| formula | symmetry | measured | theory | result |
|---|---|---|---|---|
| orthorhombic GeS | Pnma | volume = 20.54 Å³/atom (diffraction) | r2SCANh | cell volume per atom 22.2 A^3/atom |
| cubic SiB₆ | - | a = 4.13 Å (diffraction) | SCAN | unit-cell parameter a 4.116 Å |
| cubic CdIn₂S₄ | - | a = 10.819 Å (spinel) | PBE | unit-cell parameter a 11.015 Å |
| CeRh3 | Pm-3m | - | vdW-DF-cx | formation energy -0.60 eV atom⁻¹ |